First-principles data

At the DFT-LDA level, a neutral Se-on-Te antisite in Hf3S3Se2Te [P3m1] (36-atom cell, from the pure elements) (remark: doubtful: it includes the strain energy of another functional's geometry) shows a ΔE_f of -0.72 eV.
At the DFT (PBEsol) level, a (10-11) slab of Pt4Fe [R-3m, rhombohedral] (7.1 Å film) shows a surface energy σ of 2.25 J/m^2.
At the r2SCAN meta-GGA level, a (110) slab of FeTaTi2 [P4/mmm, tetragonal] (12.6 Å film) shows a surface energy σ of 2.34 J/m^2.
At the r2SCAN meta-GGA level, a neutral Pd vacancy in V3Pd2 [I4/mmm] (25-atom cell) shows a mean outward relaxation of the nearest neighbours around the defect of -0.030 Å and a max. displacement of host atoms of 0.066 Å.
According to r2SCAN meta-GGA, Ir3Mo [P63/mmc, hexagonal] has a V/N of 14.5 A^3/atom. Measurements on Ir3Mo (P63/mmc) find a volume of 14.29 Å³/atom (diffraction).
At the r2SCAN meta-GGA level, Cd_Ag in Al4Ga3AgSr2 [P-4m2, tetragonal] (1 in 4) shows a unit cell dimension a of 4.372 Å, a lattice parameter c of 11.16 Å, an average of the 4 shortest interatomic distances from the doping site of 2.712 Å and a per-atom volume change ΔV/V_0 of 0.615 %.
At the MACE-MPA-0 (machine-learned potential) level, a neutral Pd interstitial in PdTl2F5 [P4/mmm] (32-atom cell, from the pure elements) shows a ΔE_f of 1.25 eV.
According to DFT (PBEsol), V_H^{×} in a sheet of LiH2N (48-atom cell) has a calculated largest eigenvalue gap in the neighborhood of the Fermi level of 2.398 eV and a calculated E_LUMO − E_HOMO of 0.406 eV.
According to r2SCAN meta-GGA, Ga_i^{×} in Ga2Au6Ca [P-31m, trigonal] (27-atom cell) has a max. displacement of host atoms of 0.116 Å.
At the HSE06 hybrid DFT level, Zr_Ta in Nb4Ta2Si5 [C2/c, monoclinic] (1 in 8) (remark: doubtful: it includes the strain energy of another functional's geometry) shows a substitution energy of 0.09 eV.
According to DFT (PBEsol), V_Ba^{×} (10-fold site) in MnBa2S3 [Pnma, orthorhombic] (48-atom cell) (remark: not the ground state) has a M_tot per cell of 38 Bohr magnetons and a highest spin moment of any atom of 3.993 Bohr magnetons.
At the HSE06 hybrid DFT level, H_i^{×} in CuCsF3 [I4/mcm, tetragonal] (30-atom cell) shows a density of states within about 0.4 eV of the Fermi energy of 0.162 states/eV per atom.
According to PBEsol+DMFT, AgNiMg2 [P4/mmm, tetragonal] has a maximum dynamically screened moment of a d shell in the paramagnetic state of 0.084 Bohr magnetons and a largest unscreened (instantaneous) d-shell local moment of 0.866 Bohr magnetons.
At the MACE-MPA-0 (machine-learned potential) level, BaCuMnSe3 [Cmcm] shows a compression modulus of 46 GPa.
According to DFT (PBEsol), V_C^{×} in Y2CN2O2 [P63/mmc, hexagonal] (42-atom cell) has a M_tot per cell of 2 Bohr magnetons and a highest spin moment of any atom of 0.365 Bohr magnetons.
According to r2SCAN meta-GGA, Nb2WTiO8 [Cmmm] has an E_form of -2.69 eV atom⁻¹.
According to DFT (PBEsol), LuB2C [Pbam] has an E_form of -0.60 eV atom⁻¹.
According to HSE06 hybrid DFT, the (110) surface of SrLa4Ag5 [P4/mmm] (5.3 Å film) (remark: doubtful: it includes the strain energy of another functional's geometry) has a surface energy σ of 0.73 J/m^2.
According to HSEsol, a (11-20) slab of Ni4PdCo [P3m1, trigonal] (7.6 Å film) (remark: doubtful: the run may have ended in a false, metastable or unconverged electronic or spin state) has a density of states within about 0.2 eV of the Fermi energy of 0.231 states/eV per atom, a spin polarisation of the electronic states near the Fermi level of -12.91 % and a highest spin moment of any atom of 2.253 Bohr magnetons.
According to HISS, a (101) slab of ZnW4Ta5 [P4/mmm, tetragonal] (9.5 Å film) has a calculated band-gap energy of 0.00 eV.
At the WC level, a neutral H interstitial in MgScRh4 [F-43m] (24-atom cell, from the pure elements) (remark: doubtful: it includes the strain energy of another functional's geometry) shows a ΔE_f of -0.10 eV.
According to r2SCAN meta-GGA, O_i^{×} in Cu3Pd7 [C2/m, monoclinic] (30-atom cell) has a density of states within about 0.4 eV of the Fermi energy of 0.962 states/eV per atom.
At the r²SCAN0 level, a neutral native vanadium interstitial in VNbI6 [P-31m, trigonal] (24-atom cell) (remark: doubtful) shows a calculated largest eigenvalue gap in the neighborhood of the Fermi level of 1.542 eV and a calculated E_LUMO − E_HOMO of 1.542 eV.
At the r²SCAN+D3(BJ)-ATM level, V_Rh^{×} (site 2 of 3) in CuRh3 [C2/m, monoclinic] (32-atom cell) shows a density of states within about 0.4 eV of the Fermi energy of 1.390 states/eV per atom.